[r2SCAN+U, at 300 K with vibrations] Li4CoTeO6 in C2: r2SCAN+U volume at 300 K including vibrational effects = 9.52 A^3/atom
[r2SCAN+U, at 300 K with vibrations] orthorhombic Mn3V2O8: r2SCAN+U volume at 300 K including vibrational effects = 12.04 A^3/atom; vs experimental value: volume 11.99 Å³/atom (diffraction)
[r2SCAN+U, at 300 K with vibrations] orthorhombic NaCaMnO4 in Pnma, No. 62: r2SCAN+U volume at 300 K including vibrational effects = 14.26 A^3/atom
[r2SCAN+U, at 300 K with vibrations] monoclinic Ba4Ag2O7 in P21/c, No. 14: r2SCAN+U volume at 300 K including vibrational effects = 17.54 A^3/atom